[r2SCAN+rVV10] Bi₂Ca₂Zn in Cmc2₁, No. 36: theoretical density = 6.42 g/cc, energy relative to competing phases = 8 meV/atom, cohesive energy of the solid = 3.03 eV atom⁻¹
[r2SCAN] K₂Mo₃Se₁₈ in P2₁, No. 4: atomic volume = 28.2 Å³/atom
[r2SCAN] ThCr2Si2-type Co₂LaSi₂: charge-current spin polarization P_j (majority spin positive) = 0.00 %, smallest principal value of the plasma frequency tensor = 3.28 eV, ω_p (maximum over directions) = 4.14 eV, electron mean free path–resistivity product λρ_0 = 15.3 10⁻¹⁶ Ω m², ρλ figure of merit along the optimum axis = 11.8 10⁻¹⁶ Ω m², ρλ along the worst axis = 18.0 10⁻¹⁶ Ω m²
[r2SCAN+rVV10] realgar (As₄S₄), (011) facet: surface energy σ = 0.19 J/m^2
[r2SCAN] Nb₁₀O₄₇Sr₂₂ in P1, No. 1: shear elastic modulus = 41 GPa, elastic modulus = 107 GPa
[r2SCAN] monoclinic O₃RbTa: shear elastic modulus = 29 GPa, elastic modulus = 78 GPa
[r2SCAN] (101) OPbY₂ surface in I4̄2d, No. 122: surface energy σ = 0.82 J/m^2
[optB88-vdW] SnTe₂ in P3̄m1, No. 164: net magnetization = 0.00 μ_B/atom
[HSE06] Hg2TeI3 in P21/c: calculated direct gap E_g^dir = 2.61 eV
[r2SCAN+rVV10] HfTeS in P-3m1: formation energy from the elements = -1.37 eV atom⁻¹
[r2SCAN] (110) Cu₆NaO₈ surface in Fm3̄m, No. 225: work function = 5.77 eV
[HSE06] brookite O₂Ti: formation energy from the elements = -3.19 eV atom⁻¹ [experiment: formation enthalpy = -941.8 kJ/mol, or -3.254 eV/atom (brookite, 298 K)]
[r2SCAN+rVV10] Mg₆SrZn₃ in P2₁/m, No. 11: atomic volume = 22.0 Å³/atom
[HSE06] Ba₂NaO₆Re in Fm3̄m, No. 225: calculated direct gap E_g^dir = 3.35 eV
[r2SCAN+rVV10] LaSc₃Te₆ in P2₁/m, No. 11: bulk modulus = 54 GPa
[r2SCAN+rVV10] Cd₄Te₅Zn in I4̄, No. 82: weighted surface energy of the Wulff shape = 0.38 J/m^2, Wulff area ratio A_{hkl}/A_total for the dominant form = 67 %, flatness of the equilibrium crystal shape = 1, elongation of the equilibrium morphology = 1.002, equilibrium morphology sphericity = 0.90, 5 nm particle formation energy = -0.412 eV atom⁻¹
[r2SCAN] BaLa₂O₂ in I4/mmm, No. 139, no spin: theoretical density = 4.26 g/cc, cohesive energy of the solid = 5.53 eV atom⁻¹, N(E_F) = 0.82 per eV per atom
[HSE06] O₅Sc₂Ti in Cmc2₁, No. 36: calculated bandgap energy = 4.99 eV
[r2SCAN+D4] H₄N₂TeZn in P2₁, No. 4: formation energy from the elements = -0.24 eV atom⁻¹
[r2SCAN+rVV10] CrAs in P63/mmc: maximum local magnetic moment = 2.80 μ_B, magnetisation μ_0M = 0.00 T, abs((N_↑ − N_↓)/(N_↑ + N_↓)) at E_F = 0.00 %, E(lowest non-FM order) − E(FM) = -31.8 meV per magnetic atom [experiment: CrAs (MnP type, Pnma): ordered moment = 1.7 μB (for Cr, double helical order); CrAs (zincblende, F-43m): saturation magnetisation = 0.704 T]
[r2SCAN] HfPd in Cmcm, No. 63: formation energy from the elements = -0.68 eV atom⁻¹ [experiment: formation enthalpy = -134.8 kJ/mol (high-temperature mixing calorimetry at 1400 K)]
[the study of doping limits (r2SCAN, against HSE06's band edges)] Na₃O₆SbSr₂ in Fddd, No. 70: p-type doping limit above the VBM = 1.29 eV, E_CBM − E_pin for n-type doping = 1.25 eV
[r2SCAN] (201) B₂Pd₅ surface in C2/c, No. 15: surface energy σ = 1.68 J/m^2
[r2SCAN] Hf₆N₅ in C2/m, No. 12: atomic volume = 12.6 Å³/atom
[r2SCAN] Ti3Co5B2 in P4/mbm: formation energy from the elements = -0.48 eV atom⁻¹
[r2SCAN] Ge₂Pd₅Tb₂ in P4/mmm, No. 123: E_form of the lowest-energy stoichiometric antisite pair = 1.49 eV
[LDA] Ca4Ni3(CN)2C in C2/m, interstitial F: single-atom fluorine binding energy in the host = 4.71 eV, ΔV on adding one F atom = 15.8 Å3, total magnetic moment of the cell with one extra F atom relative to the pristine cell = 0.00 μ_B
[r2SCAN with the RPA's correction] Al₂CaPt₃ in P6/mmm, No. 191: RPA-corrected average energy of a set of vacancies = 1.59 eV
[r2SCAN] Ruddlesden-Popper Cr₂O₇Sr₃ in I4/mmm, No. 139: bulk modulus = 159 GPa
[HSE06, as a correction to r2SCAN+U+rVV10] (010) wolframite-type NiO₄W surface: ionisation energy calculated with HSE06 = 7.53 eV, E_vac − E_CBM (HSE06, most stable face) = 3.57 eV
[r2SCAN] (112) AgIn₈La₂ surface in P4/mmm, No. 123: surface energy σ = 0.69 J/m^2
[r2SCAN+U] Bi₂MgMnO₆ in P2₁/c, No. 14: maximum local magnetic moment = 2.60 μ_B, magnetisation μ_0M = 0.00 T, E(lowest non-FM order) − E(FM) = -4 meV per magnetic atom